Calculated properties

CsInCl3 (I4/m) was studied in r2SCAN, where its cell parameter a equals 17.076 Å and its lattice constant c equals 11.094 Å.

Pb₄(BO₃)₂(SO₄) (P2₁/c) was studied in LAK, where its cell parameter a equals 7.023 Å, its unit cell dimension b equals 16.129 Å, its lattice constant c equals 9.728 Å and its ∠(a, c) equals 110.23 deg.

Within r2SCANh, Gd₄GaSbS₉ (Aea2) is found to have a cell parameter a of 13.591 Å, a unit cell dimension b of 13.990 Å and a lattice constant c of 14.236 Å. In experiments on it, a = 13.573, b = 13.896, c = 14.098 Å (293 K, diffraction, on the paper's own axes).

Within BEEF-vdW, hexagonal perovskite Ba₅Nb₄O₁₅ is found to have a cell parameter a of 5.869 Å and a lattice constant c of 11.953 Å. Experiment gives it a = 5.79, c = 11.75 Å (Ba5Ta4O15 type).

Within r2SCAN, indium(III) chloride (C2/m) is found to have a cell parameter a of 6.481 Å, a unit cell dimension b of 11.214 Å, a lattice constant c of 6.523 Å and a ∠(a, c) of 108.69 deg. In experiments on InCl3 (C2/m), a = 6.415, b = 11.09, c = 6.292 Å (229.99 K, X-ray diffraction, on the paper's own axes).

Within SCAN, phosphoric acid (P2₁/c) is found to have a cell parameter a of 5.752 Å, a unit cell dimension b of 4.761 Å, a lattice constant c of 11.565 Å and a ∠(a, c) of 95.59 deg.

Within LDA, FeB-type HfSi (Pnma) is found to have a cell parameter a of 6.777 Å, a unit cell dimension b of 3.722 Å and a lattice constant c of 5.165 Å. As measured, it has a = 6.889, b = 3.772, c = 5.223 Å (diffraction, on the paper's own axes).

YCd₄O(BO₃)₃ (Cm) was studied in RPBE, where its cell parameter a equals 8.126 Å, its unit cell dimension b equals 16.187 Å, its lattice constant c equals 3.564 Å and its ∠(a, c) equals 100.75 deg.